{"formula": "Ta2Ga", "sg": "P63/mmc", "xc": "LAK", "electronic density of states near the Fermi level (within about 0.2 eV) [states/eV per atom]": 0.636}
{"formula": "Zn₂Ge", "sg": "#227", "case": "on the lattice of Au2Ge", "xc": "rev-vdW-DF2", "remark": "doubtful", "electronic density of states near the Fermi level (within about 0.2 eV) [states/eV per atom]": 0.366}
{"formula": "MnFePtNi₅", "sg": "#47", "xc": "PBEsol", "electronic density of states near the Fermi level (within about 0.2 eV) [states/eV per atom]": 0.740, "spin polarization ratio near the Fermi energy [%]": -34.39, "maximum site-projected spin moment [μB]": 3.299}
{"formula": "ZrN", "sg": "#194", "observed": "ZrN (cubic rocksalt, Fm-3m): shear modulus 157 GPa; ZrN (fcc, Fm-3m): Young's modulus 510 GPa", "xc": "PBEsol", "electronic density of states near the Fermi level (within about 0.2 eV) [states/eV per atom]": 0.376, "Voigt–Reuss–Hill shear modulus [GPa]": 127.5, "VRH Young's modulus [GPa]": 325.9, "elastic modulus C11 [GPa]": 435.7, "elastic modulus C12 [GPa]": 123.4, "elastic modulus C13 [GPa]": 136.7}
{"formula": "Ag₃Cu₂NiSn₂", "sg": "#6", "xc": "PBE", "electronic density of states near the Fermi level (within about 0.2 eV) [states/eV per atom]": 0.360}
{"formula": "HgTe", "sg": "P63/mmc", "observed": "HgTe (F-43m): shear modulus 14.6 GPa (290 K, Hill average from single-crystal stiffnesses), Young's modulus 39.4 GPa (290 K, Hill average from single-crystal stiffnesses), Poisson's ratio 0.344 (isotropic average of measured elastic constants)", "xc": "PBEsol", "electronic density of states near the Fermi level (within about 0.2 eV) [states/eV per atom]": 0.447, "average band velocity magnitude at EF [10⁵ m/s]": 7.222, "Voigt–Reuss–Hill shear modulus [GPa]": 12.99, "VRH Young's modulus [GPa]": 36.21, "energy difference ΔE with respect to the wurtzite phase [meV/atom]": 136.3, "Poisson's ratio (Voigt–Reuss–Hill average)": 0.394}
{"formula": "HfCu₅", "sg": "#216", "case": "at 10 GPa", "xc": "rSCAN", "electronic density of states near the Fermi level (within about 0.2 eV) [states/eV per atom]": 0.511}
{"formula": "Sr₂TiNbO₆", "sg": "#123", "case": "-1% biaxial strain in the (001) plane", "xc": "PBE", "remark": "doubtful: the k-mesh, or the interpolation on it, may be too coarse", "electronic density of states near the Fermi level (within about 0.2 eV) [states/eV per atom]": 0.199}
{"formula": "Li2ScTa", "sg": "Pmm2", "case": "+1.5% uniaxial strain along [100], other dimensions held", "xc": "PBEsol", "remark": "doubtful: the average over energy may be far from the value at the Fermi level itself, and can even change the other way", "electronic density of states near the Fermi level (within about 0.2 eV) [states/eV per atom]": 0.824}
{"formula": "YZn₅", "sg": "#191", "case": "on the lattice of YNi5", "xc": "r2SCAN", "electronic density of states near the Fermi level (within about 0.2 eV) [states/eV per atom]": 0.260}
{"formula": "CoPt₃Al₆", "sg": "#156", "xc": "PBEsol", "electronic density of states near the Fermi level (within about 0.2 eV) [states/eV per atom]": 0.313}
{"formula": "Ir₂Pd", "sg": "#139", "xc": "SCAN", "electronic density of states near the Fermi level (within about 0.2 eV) [states/eV per atom]": 1.196}
{"formula": "InBAsSb", "sg": "R3m", "case": "at 2 GPa", "xc": "PBEsol", "electronic density of states near the Fermi level (within about 0.2 eV) [states/eV per atom]": 0.337, "average band velocity magnitude at EF [10⁵ m/s]": 9.174}
{"formula": "T′-phase Pr₂CuO₄", "case": "+2.4% biaxial strain in the (001) plane", "observed": "unstrained Pr2CuO4 (I4/mmm): ordered moment 0.45 μB (single crystal, for Cu, 20 K, single-crystal neutron diffraction)", "xc": "r2SCAN", "electronic density of states near the Fermi level (within about 0.2 eV) [states/eV per atom]": 0.455, "spin polarization ratio near the Fermi energy [%]": 79.82, "maximum site-projected spin moment [μB]": 1.715}
{"formula": "HfSnSe₂Te₂", "case": "isolated sheet, +4% uniaxial strain in its plane, at right angles to a shortest lattice vector, other dimensions held", "xc": "PBEsol", "electronic density of states near the Fermi level (within about 0.2 eV) [states/eV per atom]": 0.206, "E(ε) − E(0) [meV/atom]": 11.60, "2D uniaxial stress σ (positive in tension) [N/m]": 1.853}
{"formula": "tetragonal Mo₂N", "case": "+2% biaxial strain in the (001) plane", "xc": "r2SCAN", "electronic density of states near the Fermi level (within about 0.2 eV) [states/eV per atom]": 0.634, "E(ε) − E(0) [meV/atom]": 14.22, "direction-averaged in-plane stress σip (positive for tension) [GPa]": 9.566}